Simulation summary

Calculations on a substitutional silicon impurity at the tin site in antiperovskite Ba3SnO [Pm-3m, No. 221] (substitution level 1/7) with DFT (PBEsol) yield a ΔE_sub of 1.26 eV.
With HSE06 hybrid DFT, we obtain for ilmenite-type ZnTiO3 [R-3, No. 148] a theoretical largest spacing between adjacent energy levels near the Fermi level of 4.722 eV and a theoretical gap between the highest occupied and lowest unoccupied levels of 4.722 eV. Experiment gives ZnTiO3 (R-3) a band gap of 3.06 eV.
Calculations on wolframite-type NiMoO4 [P2/c] with optB86b-vdW+U (remark: not the ground state) yield a highest spin moment of any atom of 1.754 Bohr magnetons. When NiMoO4 (C2/m) is measured, the ordered moment is 1.45 μB (for Ni, 1.5 K, neutron powder diffraction).
With r2SCAN+D3(BJ)-ATM, we obtain for a neutral Sc vacancy (10-fold site) in Sc2BiO [P4/nmm] (32-atom cell) an average DOS within approximately ±0.4 eV of the Fermi level of 0.394 states/eV per atom.
Calculations on the (11-20) facet of hexagonal BaPdAs [P-6m2, No. 187] (8.6 Å slab) with PBEsol+DMFT yield a max. long-lived d moment (PM state) of 0.032 Bohr magnetons, a maximum equal-time d-shell moment of 0.660 Bohr magnetons and a quasiparticle mass renormalization of 1.008.
With DFT (PBEsol), we obtain for the (100) facet of orthorhombic CsPbI3 [Cmcm, No. 63] (9.4 Å slab) an ionization potential (IP) of 5.52 eV. Measurements on CsPbI3 (orthorhombic perovskite, Pnma) find an ionisation energy of 6.25 eV (film, UPS with fitted band onset).
Calculations on Al4GaP2As3 [Cm] with mBEEF (remark: doubtful) yield a CBM effective mass of 0.35 m_e.
Calculations on the (11-20) surface of In3Ga2P2Sb3 [R3m] (8.6 Å film) with HSE06 hybrid DFT yield a theoretical E_g of 1.44 eV.
Calculations on a (11-20) slab of SrGeF (ca. 8 Å thick, in the ordered crystal's own setting, outermost Ge sites occupied by Si) with BLYP yield a CBM depth below vacuum of 2.20 eV.
Calculations on a sheet of Hf2TaS4Se2 [C2/m] (1 layer) with HSE06+D3(BJ) yield a theoretical E_g of 0.00 eV.
With r2SCAN meta-GGA, we obtain for a neutral Ru-on-Pt antisite (site 1 of 5) in RuPt14Pd [P4/mmm] (32-atom cell, from the pure elements) an E_f of 0.06 eV.
Calculations on the (100) facet of monoclinic GaI2 [C2, No. 5] (16.5 Å slab) with HSE12s yield a theoretical E_g of 3.35 eV.
Calculations on a substitutional tellurium impurity at the chlorine site in monoclinic PbCO2Cl [C2/m, No. 12] (substitution level 1/8) with r2SCAN meta-GGA yield a total magnetization of the cell of 1 Bohr magnetons and a highest spin moment of any atom of 0.607 Bohr magnetons.
With r2SCAN meta-GGA, we obtain for the (001) facet of tetragonal ScGe [I4_1/amd, No. 141] (10.0 Å slab) a surface energy σ of 1.07 J m-2.
With DFT (PBEsol), we obtain for orthorhombic MgInBi [Pnma, No. 62] an average DOS within approximately ±0.4 eV of the Fermi level of 0.251 states/eV per atom.
With HSE06 hybrid DFT, we obtain for a (001) film of BaSr (about 10 Å thick, with Eu for the outermost Sr) a highest spin moment of any atom of 6.788 Bohr magnetons.